Computed values

ZrSn2N4 in R3m by PET-OMAD-S+D3(BJ) (machine-learned potential) -> Voigt–Reuss–Hill shear modulus 65.42 GPa, VRH-averaged elastic modulus E 176.1 GPa, single-crystal elastic constant C11 287.5 GPa, single-crystal elastic constant C12 159.6 GPa, single-crystal elastic constant C13 131.3 GPa, single-crystal elastic constant C33 296.3 GPa
BaAgBr₃ in C2/m by DFT-PBEsol -> relative permittivity εr (electronic contribution, averaged over directions) 3.935, mean long-wavelength refractive index 1.984
Mg₂Sr in Fd3̄m by SevenNet-l3i5 (machine-learned potential) -> softest optical mode frequency at q = 0 (negative if unstable) 86.67 1/cm
In₃Ga₂AsP₄ in Imm2 by PET-MAD-S 1.6 (machine-learned potential) -> bulk modulus B0 68 GPa
ZrPdIn₅ in P4/mmm by DFT-r2SCAN -> ρab (phonon-limited, 300 K) 31.96 μΩ cm, phonon resistivity ρph parallel to c at T = 300 K 68.05 μΩ cm, electron-phonon coupling parameter 0.769, electronic mean free path ℓ at 300 K 4.580 nm
Al3P2As in Pmn21 by PET-OMAD-S (machine-learned potential) -> Voigt–Reuss–Hill shear modulus 40.26 GPa, VRH-averaged elastic modulus E 103.0 GPa, Poisson's ratio (Voigt–Reuss–Hill average) 0.279, Vickers hardness predicted by an empirical model 6.080 GPa, aggregate compressional wave velocity VP 6.803 km s⁻¹, polycrystalline transverse sound velocity 3.766 km s⁻¹
Fe7Al2 in P-3m1 by DFT-HSE06 -> magnetic moment per atom 2.13 μB per atom
Ta₃Au in P4/mmm by DFT-PBEsol -> atomic volume 17.4 Å³ per atom [expt.: Ta3Au (Pm-3n): volume 17.78 Å³/atom (diffraction)]
MgPt₂In in I4/mmm, ε_biax = +3% in the (001) plane by DFT-r2SCAN -> density of states within about 0.2 eV of the Fermi energy 0.433 states/eV per atom, mean carrier speed at the Fermi energy 7.064 10⁵ m/s, elastic strain energy 12.82 meV/atom, average of the two in-plane principal stresses (tension taken as positive) 2.796 GPa
K₂ThCu₂S₄ in C2/m, at 6 gigapascals by DFT-PBEsol (remark: without LO-TO splitting) -> highest-frequency Γ mode without LO–TO splitting 336 1/cm
Mg3Te2Se in Immm by DFT-HSE06 -> ΔHf -1.09 eV atom⁻¹
ordered Si₀.₁₂₅Ge₀.₈₇₅ in P4̄m2, at 2 gigapascals by DFT-HSE06 -> unit-cell parameter a 3.967 Å, length of lattice vector c 11.18 Å, volumetric mass density 5.064 g/cm^3, average nearest-neighbour interatomic distance 2.421 Å, shortest bond length from Si to its first coordination sphere 2.400 Å, first-shell Si bond distance (max.) 2.400 Å
PtS₂Cl₆ in P1̄, at 6 gigapascals by r2SCAN+D3(BJ) -> first-shell Pt bond distance (max.) 2.289 Å, ΔV/V0 -18.26 %
BaSrSi in F4̄3m by DFT-PBEsol -> Voigt–Reuss–Hill shear modulus 12.34 GPa, VRH-averaged elastic modulus E 31.92 GPa, single-crystal elastic constant C11 53.22 GPa, single-crystal elastic constant C12 12.03 GPa, single-crystal elastic constant C44 8.64 GPa, Poisson's ratio (Voigt–Reuss–Hill average) 0.293
Sn₃S₅Se in P31m, ε_biax = +1.5% in the (0001) plane by rVV10 -> atomic volume 24.5 Å³ per atom
MgGaAlSeSTe2 in P1, +1.5% biaxial strain in the (010) plane, other dimensions held by DFT-PBEsol -> softest optical mode frequency at q = 0 (negative if unstable) 63.49 1/cm, relative permittivity εr (electronic contribution, averaged over directions) 6.981, mean long-wavelength refractive index 2.642
ordered Mo₀.₇₅W₀.₂₅O₂ in Pm3̄m by DFT-PBEsol -> ΔHf -1.69 eV atom⁻¹
TiMnPb in P63/mmc by PBEsol+DMFT -> largest long-lived d-shell local moment in the paramagnetic state 3.216 μB, maximum instantaneous local moment of a d shell 3.426 μB
KHgF in P4/nmm by DFT-PBEsol -> single-crystal elastic constant C33 18.37 GPa, single-crystal elastic constant C44 3.93 GPa, Poisson's ratio (Voigt–Reuss–Hill average) 0.317, aggregate compressional wave velocity VP 2.164 km s⁻¹, polycrystalline transverse sound velocity 1.119 km s⁻¹, elastic-constant Debye temperature TD 130.3 K
BaPd2Ge in R-3m by DFT-PBEsol -> ab-plane ρ × λ 8.059 10⁻¹⁶ Ω m², ρλ figure of merit for c-axis transport 70.77 10⁻¹⁶ Ω m², Poisson's ratio (Voigt–Reuss–Hill average) 0.350, aggregate compressional wave velocity VP 3.541 km s⁻¹, polycrystalline transverse sound velocity 1.700 km s⁻¹, elastic-constant Debye temperature TD 200.9 K
MgCdO2 in R3m, at 4 GPa by SOGGA -> softest optical mode frequency at q = 0 (negative if unstable) 71.09 1/cm
AgAuSn₈ in C222 by DFT-PBEsol -> ΔHf -0.07 eV atom⁻¹
In₃Al₃NP₅ in P3m1 by HISS -> theoretical VBM–CBM gap 0.66 eV
RbICl in Cm by DFT-PBEsol -> ΔHf -1.34 eV atom⁻¹
Y2IrSi2 in P4/mbm by DFT-r2SCAN -> density of states within about 0.2 eV of the Fermi energy 0.469 states/eV per atom
CdAs₂ in I4₁22, -2.25% strain along [110], no Poisson relaxation by DFT-r2SCAN -> elastic strain energy 3.334 meV/atom, σ (uniaxial, tension positive) -1.907 GPa
Ge4SSeTe2 in R3m, at 1.5 GPa by DFT-HSE06 -> theoretical Eg (direct) 0.864 eV
Hf₃S₃SeTe₂ in P31m, sheared by +2.25% between the [112̄0] and [0001] axes by optB88-vdW -> elastic strain energy 0.379 meV/atom, shear stress τ 0.204 GPa
MgPtPdGa in Pmmm by mBEEF -> theoretical VBM–CBM gap 0.00 eV
CaAg in Cmcm by PET-OMAD-S (machine-learned potential) -> softest optical mode frequency at q = 0 (negative if unstable) 83.42 1/cm
Be₃MgSeTe₃ in R3m, -0.8% [0001] uniaxial strain by DFT-HSE06 -> average transverse strain 0.176 %
MgZn2SeTe2 in P3m1, +1.2% uniaxial strain along [0001] by DFT (LDA) -> atomic volume 26.6 Å³ per atom